DFT results

Compound; Symmetry; Case; Theory; Remark; Volume [Å³ per atom]; observed
VZrN2; P-6m2; 7.5 GPa; PBE; -; 10.1; -
Au2P3; C2/m; uniaxial strain ∥ [010]: +1.6%; PBEsol; -; 18.8; unstrained Au2P3 (C2/m): volume = 18.77 Å³/atom (diffraction)
Sc3AlN4; Pmmm; -; PET-MAD-S 1.6 (machine-learned potential); -; 10.6; -
B4AsN3; P-43m; -; LDA; -; 7.5; -
sigma-Ni2P2O7; P21/c; under biaxial strain of -2% in the (001) plane; PBEsol; not the ground state; 10.0; unstrained Ni2P2O7 (P21/c): volume = 10.71 Å³/atom (diffraction)
Al7As4Sb3; R3m; under biaxial strain of -0.5% in the (0001) plane; PBE; -; 26.1; -
In2NP; P-6m2; -; PBE+D3(BJ); -; 21.0; -
ReMoS4; R3m; 1.5 GPa; PBE+D3(BJ); -; 16.6; -